Ce3Tl (Pm-3m): calculated and measured properties

Volume: expt.: 31.46 Å³/atom (diffraction) | calculated: DFT-PBE 28.63 Å³/atom; DFT-r2SCAN 29.52 Å³/atom